First-principles data

HSE06 run on MoFr2OI5 in I4mm (remark: not the ground state) finished: computed band-gap energy = 1.68 eV
HSE06 run on Mg2ScPd3 in P4/mmm, +3% uniaxial strain along [110] finished: computed band-gap energy = 0.00 eV
HSE06 run on Al4BSb5 in R3m (remark: doubtful) finished: computed band-gap energy = 0.23 eV
HSE06 run on intermetallic MgVSn in P4/nmm, at 4 GPa finished: computed band-gap energy = 0.00 eV
HSE06 run on intermetallic Hf4PdHg in P4/mmm finished: computed band-gap energy = 0.00 eV
r²SCAN run on ScPd2Ga in P63/mmc finished: computed band-gap energy = 0.00 eV
HSE06+D3(BJ) run on Sb4S4I3Cl in Cm finished: computed band-gap energy = 1.61 eV
r²SCAN run on intermetallic Au2CuZn4 in R-3m finished: computed band-gap energy = 0.00 eV
HSEsol+SOC run on Cd7S6Se in R3m finished: computed band-gap energy = 1.42 eV
HSE12 run on yttrium scandium germanide (YScGe2) in Pm finished: computed band-gap energy = 0.00 eV
DD-r2SCANH run on PdSe2Br6 in P-1, at 4 GPa finished: computed band-gap energy = 1.76 eV
HSE06 run on Ca3Sn2PbSe6 in C2/m finished: computed band-gap energy = 0.29 eV
GW (G₀W₀@r2SCAN) run on MgBa2SeO6 in Fm-3m finished: computed band-gap energy = 3.37 eV
evGW@r2SCAN run on ZnMgSi2N4 in I-4 finished: computed band-gap energy = 5.10 eV
HSE06 run on Bi2CaBaO4I2 in Amm2 finished: computed band-gap energy = 3.84 eV
rev-vdW-DF2 run on cadmium nitride (CdN6) in C2, at 5 GPa finished: computed band-gap energy = 1.48 eV
HISS run on RuNbCN in Amm2, on the lattice of RuMoCN finished: computed band-gap energy = 0.00 eV
optB88-vdW run on Al3In4P6Sb in Cm, +3% [001]/[010] shear strain finished: computed band-gap energy = 1.08 eV
HSE06 run on Cd4MgSeTe4 in Imm2, in the MgZn4SeTe4 lattice finished: computed band-gap energy = 2.18 eV
evGW0@PBEsol run on indium gallium aluminum phosphide (In2GaAlP4) in Cm, -2.4% isotropic strain within the (100) plane finished: computed band-gap energy = 1.64 eV; vs experiment: unstrained Al0.25Ga0.25In0.5P (alloy, F-43m): band gap 2.25 eV (disordered alloy, at direct-indirect crossover composition)
optB86b-vdW run on calcium osmium oxide (Ca2OsO6) in P-3 finished: computed band-gap energy = 0.93 eV
GW (G₀W₀@HSE06) run on chalcopyrite AgGaSe2 in I-42d, +1.6% uniaxial strain along [110] finished: computed band-gap energy = 1.69 eV; vs experiment: unstrained AgGaSe2 (I-42d): band gap 1.79 eV (single crystal, 80 K, optical absorption edge)
HSE06 run on Pt4Zn in I4/m finished: computed band-gap energy = 0.00 eV
HSE03 run on intermetallic Rh2CdIn in P4/mmm finished: computed band-gap energy = 0.00 eV
r2SCAN+SOC run on BiIn2Ni4Ti4Sb in I-4 finished: computed band-gap energy = 0.49 eV
HSE06+D3(BJ) run on SnPtS2Se2 in C2/m finished: computed band-gap energy = 0.91 eV
PBEsol+D3(BJ) run on Al3GaAsSb3 in P3m1, under uniaxial strain of -1.2% in the [0001] direction finished: computed band-gap energy = 0.00 eV
MS2 run on Pb2CGe in I-42d finished: computed band-gap energy = 0.00 eV
r2SCAN0 run on Zn2Mg2S3Te in P3m1, at 6 GPa finished: computed band-gap energy = 2.15 eV
PBEsol run on ZrCuZn2 in F-43m, on the lattice of ZrAuZn2 finished: computed band-gap energy = 0.00 eV
HSE06 run on scandium titanium oxide (Sc2Ti4O11) in C2/m finished: computed band-gap energy = 4.21 eV
DSH run on Bi3GaAl2Rb3H3 in R3, under uniaxial strain of +2% in the [1-100] direction finished: computed band-gap energy = 0.94 eV